Calculated properties

With PET-OMat-S (machine-learned potential), we obtain for V5Ge in Cmmm a V/N of 13.5 Å³/atom.

With SOGGA, we obtain for niobium diarsenide in C2/m a V/N of 17.5 Å³/atom. In experiments on it, the volume is 18.01 Å³/atom (295 K, diffraction).

Calculations on Cr3Ge in Fm-3m (+1% biaxial strain in the (111) plane) with LDA (remark: doubtful) yield a V/N of 11.5 Å³/atom.

Calculations on Mn5CuGe2 in Amm2 (-2% uniaxial strain along [010]) with r2SCAN yield a V/N of 13.7 Å³/atom.

Calculations on 6H-zinc(II) sulfide with Stillinger-Weber (force field) yield a V/N of 19.7 Å³/atom. Measurements on ZnS (4-layer polytype, P63mc) find a volume of 19.81 Å³/atom (diffraction).

With HSE06+D3(BJ), we obtain for C9H11NO3 in P1 (at 1 GPa) a V/N of 8.5 Å³/atom. Experimentally, C9H11NO3 (P1) at ambient pressure has a volume of 9.32 Å³/atom (173 K, diffraction).

With HSE06+D3, we obtain for C14H6Mn2O6 in P-1 (at 3 GPa) a V/N of 10.3 Å³/atom. In the lab, C14H6Mn2O6 (P-1) at ambient pressure shows a volume of 12.14 Å³/atom (150 K, diffraction).

With rSCAN, we obtain for Cs2PbClI3 in Immm a V/N of 50.0 Å³/atom.

With r2SCAN, we obtain for NiAgCu2 in P2/m (+1% biaxial strain in the (100) plane) a V/N of 12.8 Å³/atom.

With PBEsol, we obtain for PtAuPb2 in R-3m a V/N of 23.6 Å³/atom.

Calculations on AgNi3Au3In3 in P3m1 with PBEsol yield a V/N of 17.2 Å³/atom.

With PET-OMat-S (machine-learned potential), we obtain for Ba3SrGe2O6 in P-3m1 (+2% biaxial strain in the (10-10) plane) a V/N of 19.8 Å³/atom.

Calculations on Ca5Au4Mg in P4/mmm (-2.4% uniaxial strain along [001]) with SevenNet-0 (machine-learned potential) yield a V/N of 25.5 Å³/atom.

With rev-vdW-DF2, we obtain for magnesium thioindate in P63mc a V/N of 23.8 Å³/atom. In experiments on MgIn2S4 (Fd-3m), the volume is 21.80 Å³/atom (diffraction).

With SevenNet-0 (machine-learned potential), we obtain for BaScGeF in P4/nmm a V/N of 25.2 Å³/atom.

Calculations on HfSeTe in I212121 with vdW-DF3-opt1 yield a V/N of 34.1 Å³/atom.

With r2SCAN, we obtain for La2Fe2O3S2 in I4/mmm (+2.4% uniaxial strain along [110]) a V/N of 16.3 Å³/atom.

With AM05, we obtain for D022 NbPd3 in I4/mmm (at 8 GPa) a V/N of 14.4 Å³/atom. Experiment gives NbPd3 (I4/mmm) at ambient pressure a volume of 14.90 Å³/atom (diffraction).

Calculations on antimony(V) chloride in P21/c with r²SCAN+D4 yield a V/N of 27.8 Å³/atom. In the lab, it shows a volume of 27.27 Å³/atom (diffraction).

With PBEsol, we obtain for Sr3SnS in Pm-3m a V/N of 34.7 Å³/atom.

With r²SCAN+rVV10, we obtain for Sn2SbTe2Se in Pm a V/N of 31.7 Å³/atom.

With r²SCAN+D3(BJ), we obtain for C10H8 in P21/c (at 0.5 GPa) a V/N of 8.8 Å³/atom. Experimentally, C10H8 (P21/c) at ambient pressure has a volume of 9.51 Å³/atom (293 K, diffraction).

Calculations on CaRuFeP2 in I-4m2 with vdW-DF2 yield a V/N of 17.3 Å³/atom.

With PBEsol, we obtain for KYHfTiO6 in F-43m (at 8 GPa) a V/N of 11.9 Å³/atom.